PBEsol+D3(BJ) run on AlInO₃ (P6₃/mmc) finished: atomic volume = 10.9 Å³/atom
GGA-PBE run on Sn₂V (P6₄22) finished: atomic volume = 19.9 Å³/atom; vs experiment: Sn2V (Fddd): volume 20.24 Å³/atom (diffraction)
PET-OMat-S (machine-learned potential) run on Cr₃N₆Nb₂W (Cmmm) finished: atomic volume = 9.9 Å³/atom
GGA-PBEsol run on Pb3CdSSe3 (R3m), -2% biaxial strain in the (0001) plane finished: atomic volume = 25.6 Å³/atom